compound, space group, case, functional, remark, result, measured
RuMo3N4, P-6m2, -, DFT-PBEsol, without LO-TO splitting, highest phonon wavenumber at q = 0 (without LO–TO splitting) 604 cm⁻¹, -
In₂AlPAs₂, "I4̄m2, No. 119", -, PET-OMAD-S (machine-learned potential), -, volume 25.4 Å3/atom, -
TaNb2, I4/mmm, on the lattice of TaMo2, DFT-r2SCAN, -, Debye temperature derived from elastic moduli 282.2 K, -
AuAg₂In, "P3̄m1, No. 164", -, PET-OMAD-S (machine-learned potential), -, volume 18.1 Å3/atom, -
LiAsH₆, "R3̄, No. 148", -, DFT-r2SCAN, -, ρ 2.123 g/cc; avg. NN distance rNN 1.647 Å; lattice parameter along the a axis 4.409 Å; c-axis length 12.25 Å; mean distance between the H site and its first-shell neighbors 1.606 Å, -
D022 TiAl₃, "I4/mmm, No. 139", +0.75% biaxial strain in the (001) plane, DFT (LDA), without LO-TO splitting, highest phonon wavenumber at q = 0 (without LO–TO splitting) 343 cm⁻¹, -
TaTiC₂, "P4/mmm, No. 123", 1 + 1 superlattice, DFT-r2SCAN, -, "direction-averaged Drude plasma frequency 6.425 eV; Drude ħω_p (ab-plane component) 6.403 eV; c-axis Drude plasma frequency 6.468 eV; bulk resistivity × MFP, directional mean 9.443 10⁻¹⁶ Ω m²; ab-plane ρ × λ 9.565 10⁻¹⁶ Ω m²; out-of-plane (c-axis) ρλ product 9.207 10⁻¹⁶ Ω m²", -
antifluorite Rb₂Se, "Fm3̄m, No. 225", at 1 GPa, DFT-PBEsol, doubtful, mh* (harmonic average over directions) 2.172 m_0, -
CdAs₂O₆, "P3̄1m, No. 162", +1.5% uniaxial strain along [0001], PET-OMAD-S (machine-learned potential), -, volume 11.5 Å3/atom, "unstrained CdAs2O6 (P-31m): volume 10.91 Å³/atom (293 K, diffraction)"
Cu3Au-type Pt₃Sn, -, -, DFT-PBEsol, -, ρ 18.18 g/cc; avg. NN distance rNN 2.833 Å; lattice parameter along the a axis 4.006 Å; average distance from the Pt site to its 12 nearest neighbors 2.833 Å, a = 3.99 Å (cP4)
BeZnS₂, "P3m1, No. 156", -, GLLB-SC, -, electron effective mass 0.53 m_0, -
NbHfCN, P4/mmm, -, AM05, -, calculated band-gap energy 0.00 eV, -
L10 TiGa, "P4/mmm, No. 123", -, DFT-r2SCAN, -, electron-phonon resistivity at 300 K 15.1 μΩ cm, -
NaYS2, R-3m, -, DFT-PBEsol, -, isotropic shear modulus μ (Hill approximation) 31.83 GPa; E_VRH 78.41 GPa; C11 111.3 GPa; C12 29.14 GPa; C13 25.23 GPa, -
SiC, "P3m1, No. 156", "+2% uniaxial strain along [1-100], other dimensions held", DFT-HSE06, -, calculated band-gap energy 1.54 eV, "unstrained SiC (6H, P63mc): band gap 3.02 eV (298 K)"
ZrNbSi2, R-3m, -, DFT-r2SCAN, -, electronic DOS in a window of about ±0.2 eV centered on the Fermi energy 0.544 states/eV per atom; mean magnitude of the group velocity on the Fermi surface 3.968 10⁵ m/s; isotropic shear modulus μ (Hill approximation) 59.34 GPa; E_VRH 155.1 GPa; C11 211.6 GPa; C12 76.59 GPa, -